First-principles data

* ordered CuIn0.5Al0.5Se2 in I-4: r2SCANh calculated lowest direct bandgap 1.374 eV
* ZnCoO2 in P3m1, moments aligned ferromagnetically: PBEsol magnetic moment per atom 0.75 μB per atom
* Ir: r2SCAN total DOS at the Fermi energy 0.901 states/eV per atom, mean carrier speed at the Fermi energy 8.236 10⁵ m/s, Voigt–Reuss–Hill shear modulus 239.5 GPa, isotropic Young's modulus in the Voigt–Reuss–Hill (VRH) scheme 593.4 GPa, elastic tensor component C11 635.2 GPa, elastic tensor component C12 250.2 GPa [expt.: shear modulus 210 GPa (fcc), Young's modulus 517 GPa, C11 580 GPa (fcc, 298 K), C12 242 GPa (single crystal, 300 K)]
* VTiGeSi3 in C2, uniaxial strain ∥ [100]: -3.6%: PBE N(E) within ~0.2 eV of E_F 0.384 states/eV per atom, total energy per atom referenced to zero strain 18.24 meV/atom, uniaxial tensile stress (negative in compression) -11.75 GPa
* In2O2ClBr in Pmm2: LDA (remark: doubtful) hole effective mass (harmonic mean over directions) 0.902 m_0
* Ag2Cu3NiSn2 in Pm, +3% uniaxial strain along [001]: PBE calculated electronic band gap 0.00 eV
* β-HGaO2 in Pmn21: HSE06@PBE calculated electronic band gap 5.09 eV [expt.: HGaO2 (Pnma): band gap 4.9 eV (nanostructure, UV-vis absorption)]
* ordered W0.5Mo0.5Se2 in Pmmn, under biaxial strain of -0.5% in the (010) plane: PBE+D3(BJ) a-axis lattice constant 3.264 Å, unit-cell edge length b 12.78 Å, cell parameter along the c axis 5.654 Å, density 8.388 g/cm^3, average nearest-neighbor distance 2.528 Å, minimum first-shell coordination distance d_min of Mo 2.526 Å
* Al2CS in P3m1: PBEsol minimum optical phonon frequency ω_min at the Γ point (imaginary modes negative) 144.7 1/cm, mean electronic dielectric constant ε_∞ 7.235, static refractive index n(0) averaged over directions 2.690, optical birefringence (extraordinary minus ordinary) 0.188
* SiC in P3m1: r2SCAN total energy per atom referenced to the wurtzite (B4) structure -3.21 meV/atom
* ordered CuIn0.5Al0.5O2 in P2/m: revTPSS calculated lowest direct bandgap 1.157 eV
* anti-Ruddlesden-Popper Sr4Sb2O in I4/mmm: MACE-MPA-0 (machine-learned potential) B_0 41 GPa
* TaS2, isolated sheet, biaxial in-plane strain ε = -0.8%: r2SCAN N(E) within ~0.2 eV of E_F 0.721 states/eV per atom, total energy per atom referenced to zero strain 2.504 meV/atom, mean in-plane 2D stress (positive = tensile) -1.400 N/m
* ordered PtSi0.75Ge0.25 in Pm, under biaxial strain of +3% in the (001) plane: r2SCAN cell volume per atom 15.9 Å^3/atom
* VNb2TaO10 in Pm, +2% uniaxial deformation along [010], cell otherwise fixed: PBEsol+U (remark: doubtful: the differences between the cells may be largely numerical noise or rounding) electron effective mass m* 1.56 m_0
* CuAu-ordered Ga2PAs in P-4m2, -3% biaxial strain in the (001) plane: HSE06@PBE calculated electronic band gap 1.52 eV [expt.: unstrained GaP0.5As0.5 (alloy, F-43m): band gap 2.05 eV]
* HfMgO3 in P4mm: PBEsol (remark: doubtful: it includes the strain energy of another functional's geometry) enthalpy of formation -2.98 eV per atom
* ordered Ba0.5Sr0.5Hf0.5Ti0.5O3 in Pmm2: LDA calculated electronic band gap 2.45 eV
* ordered Si0.5Ge0.5 in P-3m1: GFN1-xTB (tight binding) (remark: without LO-TO splitting) top zone-centre optical mode 429 1/cm [expt.: Si0.5Ge0.5 (diamond-type random alloy, Fd-3m): highest zone-centre phonon 490 cm⁻¹ (film, 300 K, Raman scattering)]
* Hg2BaSi2Te7 in Pc: HSE06@PBE (remark: doubtful: the gap is so narrow that the bands may be crossed or inverted) calculated lowest direct bandgap 0.112 eV
* CrMo3N4 in P2/m, under biaxial strain of +1% in the (001) plane: PET-OMat-S (machine-learned potential) cell volume per atom 9.8 Å^3/atom
* ordered Cd0.5Zn0.5Se0.5Te0.5 in P3m1: LDA minimum optical phonon frequency ω_min at the Γ point (imaginary modes negative) 33.43 1/cm
* ordered Cd0.5Zn0.5Cl2 in C2/m, under biaxial strain of +1.2% in the (100) plane: PBE+D3(BJ) a-axis lattice constant 11.73 Å, unit-cell edge length b 3.735 Å, cell parameter along the c axis 6.536 Å, density 3.776 g/cm^3, average nearest-neighbor distance 2.520 Å, minimum first-shell coordination distance d_min of Cd 2.643 Å
* ordered CuIn0.5Ga0.5O2 in C2/m: r2SCANh+D4 calculated lowest direct bandgap 1.847 eV
* PdSi in Pm-3m, at 1.5 GPa: WC (remark: doubtful: it includes the strain energy of another functional's geometry) enthalpy with the Pnma phase taken as zero 267.7 meV/atom
* GeSi7 in Cmm2: PBE minimum optical phonon frequency ω_min at the Γ point (imaginary modes negative) 102.9 1/cm
* AlCuAg2 in C2/c: r2SCAN calculated electronic band gap 0.00 eV
* SnAuCu2 in Fm-3m: r2SCAN (remark: doubtful) cell volume per atom 15.7 Å^3/atom
* Zr5C2N3 in C2/m, +1.5% uniaxial strain along [100]: r2SCAN N(E) within ~0.2 eV of E_F 0.270 states/eV per atom, total energy per atom referenced to zero strain 3.535 meV/atom, uniaxial tensile stress (negative in compression) 6.134 GPa
* NiNaSe2 in C2/c, under biaxial strain of -2% in the (001) plane: PBEsol a-axis lattice constant 6.735 Å, unit-cell edge length b 9.669 Å, cell parameter along the c axis 5.375 Å, density 4.907 g/cm^3, average nearest-neighbor distance 2.462 Å, minimum first-shell coordination distance d_min of Ni 2.275 Å
* ordered HfSi0.75Ge0.25 in P2/m, at the lattice parameters of Ti4Si3Ge: r2SCAN N(E) within ~0.2 eV of E_F 0.298 states/eV per atom
* CaCo2P2 in I4/mmm: PET-OMat-S (machine-learned potential) enthalpy of formation -0.87 eV per atom